Simulation summary

According to vdW-DF2, Ag3Pt [No. 221] (at p = 8 GPa) has a mean atomic volume of 17.9 Å³ per atom.
At the r2SCAN level, PtYGe3 [No. 107] shows an out-of-plane (c-axis) ρλ product of 42.95 10⁻¹⁶ Ω m².
At the PBEsol+DMFT level, HfV2InC [P4/mmm] shows a largest long-lived d-shell local moment in the paramagnetic state of 0.447 Bohr magnetons, a maximum short-time (τ = 0) d-shell moment of 1.911 Bohr magnetons and a quasiparticle mass enhancement of 1.393.
According to HISS+SOC, Au3Pt [No. 12] (biaxially strained by -1.2% in the (001) plane) has a DOS near EF (about ±0.2 eV) of 0.315 states/eV per atom, a mean Fermi velocity ⟨vF⟩ of 9.062 10⁵ m/s, a strain-induced change in total energy of 1.616 meV atom⁻¹ and an average in-plane normal stress (+ tensile, − compressive) of -0.896 GPa.
Experimentally, Ag2SrGeS4 (tetragonal, I-42m) has a density of 4.688 g/cm³ (calculated from X-ray cell). At the PBEsol level, Ag2SrGeS4 [No. 23] shows a lattice parameter along the a axis of 6.723 angstrom, a lattice parameter b of 6.786 angstrom, a lattice parameter c of 7.623 angstrom, a density of 4.815 g cm⁻³ and an average nearest-neighbor distance of 2.399 angstrom.
According to r2SCAN, MoAs2 [No. 12] ([001], [010] shear strain component = +4.5%) (remark: without LO-TO splitting) has a highest phonon wavenumber at q = 0 (without LO–TO splitting) of 304 cm-1.
According to PBEsol, InNaO2 [No. 166] has an electron band mass of 0.27 m_e.
According to r2SCAN+D3(BJ), Al5N4 [No. 166] (remark: without LO-TO splitting) has a highest phonon wavenumber at q = 0 (without LO–TO splitting) of 846 cm-1.
At the OFR2 level, Ag2YMg [No. 225] shows a mean atomic volume of 20.5 Å³ per atom.
According to r2SCAN+D3(BJ)-ATM, Sr2Mg3O5 [Immm] (+1.6% uniaxial strain along [001]) has a ⟨ε∞⟩ of 3.438 and a directionally averaged long-wavelength refractive index of 1.854.
In the lab, unstrained SiO2 (rutile (stishovite), P42/mnm) shows a highest zone-centre phonon of 967 cm⁻¹ (Raman scattering). According to PBEsol, SiO2 [No. 182] (+0.8% [0001] uniaxial strain) (remark: without LO-TO splitting) has a highest phonon wavenumber at q = 0 (without LO–TO splitting) of 1224 cm-1.
According to PET-OMat-S (machine-learned potential), PdScAs [No. 216] has a lowest ω_opt(Γ) (< 0 if imaginary) of 163.4 cm-1, an average lattice thermal conductivity at 300 K of 10.30 W/(m K) and an isotopically pure lattice thermal conductivity κ_pure at 300 K, averaged over x, y and z of 10.51 W/(m K).
At the rVV10 level, NbTaPbO6 [No. 8] shows a calculated band gap Eg of 2.69 eV.
At the MACE-MPA-0 (machine-learned potential) level, AgFeO4 [No. 82] shows an incompressibility of 26 GPa.
According to HSE06, ordered Ge0.5Si0.5O2 [No. 65] (biaxially strained by +2% in the (001) plane) has a calculated band gap Eg of 4.98 eV.
According to revTPSS, Al2CuMn [No. 123] has a mean atomic volume of 12.8 Å³ per atom.
According to HSE06, AlKS2 [No. 115] has a calculated band gap Eg of 2.99 eV.
According to PBEsol, V3HfN4 [No. 25] has a mean atomic volume of 9.1 Å³ per atom.
At the HSE12s level, AgCoSc2 [No. 123] shows an incompressibility of 82 GPa.
In the lab, TaLaO4 (monoclinic P21/c) shows a static permittivity of 21.2 (ceramic, 300 K, infrared reflectivity fit). At the r2SCAN level, TaLaO4 [No. 36] shows a static εr of 47.0.
At the r2SCAN level, ordered Mg0.25Hg0.25Zn0.5S [No. 156] shows an electron band mass of 0.19 m_e.
At the LDA level, TaKF6 [No. 148] (remark: doubtful: it includes the strain energy of another functional's geometry) shows a ΔHf of -3.39 eV/atom.
At the LDA level, NbMoS2Se2 [No. 38] shows a calculated band gap Eg of 0.00 eV.
As measured, unstrained Sn (I41/amd) has a volume of 27.06 Å³/atom (298 K, diffraction). According to MACE-MPA-0 (machine-learned potential), β-Sn [No. 141] (biaxially strained by +0.8% in the (100) plane) has a mean atomic volume of 28.6 Å³ per atom.